{"formula": "Al20V2La", "sg": "Fd-3m", "xc": "LAK", "longitudinal sound velocity [km s⁻¹]": 7.51, "transverse sound velocity [km s⁻¹]": 4.49, "Debye temperature (ΘD) [K]": 579, "measured": "Debye temperature = 525 K (CeCr2Al20-type cubic, ceramic, calorimetric, heat capacity)"}
{"formula": "Cr2CdSe4 spinel", "xc": "HSE06", "total magnetic moment per atom [μ_B/atom]": 0.86, "measured": "saturation moment per atom = 0.849 μB (spinel, single crystal, 4.2 K, flux grown)"}
{"formula": "pyrochlore La2Hf2O7", "sg": "Fd-3m", "xc": "r²SCAN0", "calculated band gap [eV]": 7.13, "measured": "La2Hf2O7 (pyrochlore, Fd-3m): optical gap = 5.55 eV (film, indirect, annealed at 950 C, transmittance Tauc plot)"}
{"formula": "AlNdO3", "sg": "R-3c", "xc": "r²SCAN+D3", "high-frequency dielectric constant": 4.25}
{"formula": "sulvanite Cu3NbSe4", "sg": "P-43m", "xc": "revTPSS", "ΔEf [eV per atom]": -0.43}
{"formula": "Au3Ho", "sg": "Pmmn", "xc": "HSEsol", "ΔEf [eV per atom]": -0.75}
{"formula": "Nowotny chimney-ladder Mn15Si26", "xc": "rev-vdW-DF2", "total magnetic moment per atom [μ_B/atom]": 0.00}
{"formula": "InKS2", "sg": "C2/c", "xc": "revPBE+D3", "mean atomic volume [Å³ per atom]": 27.7, "measured": "volume = 27.91 Å³/atom (diffraction)"}
{"formula": "D024 ZrPd3", "sg": "P63/mmc", "xc": "B3LYP", "ΔEf [eV per atom]": -0.95, "measured": "formation enthalpy = -338 kJ/mol"}
{"formula": "L21 SnZrPd2", "xc": "rVV10", "ΔEf [eV per atom]": -0.68}
{"formula": "Heusler AlZrPd2", "xc": "SCAN", "mean atomic volume [Å³ per atom]": 16.4}
{"formula": "GdB6", "sg": "Pm-3m", "xc": "HSE06", "calculated band gap [eV]": 0.00}
{"formula": "rock-salt MgS", "sg": "Fm-3m", "xc": "HSE06", "remark": "of the electrons alone, at long wavelengths", "refractive index n": 2.23, "birefringence δ": 0.000, "measured": "refractive index = 2.27 (halite structure, at 589 nm)"}
{"formula": "B4C", "sg": "Cm", "xc": "r²SCAN-L", "mean atomic volume [Å³ per atom]": 7.2}
{"formula": "Mn2O3", "sg": "Pbca", "xc": "r²SCAN+U", "total magnetic moment per atom [μ_B/atom]": 1.60}
{"formula": "Sn3MgCs2Se8", "sg": "P2_12_12_1", "xc": "B3LYP", "remark": "it relaxed far from the starting structure", "ΔEf [eV per atom]": -0.89}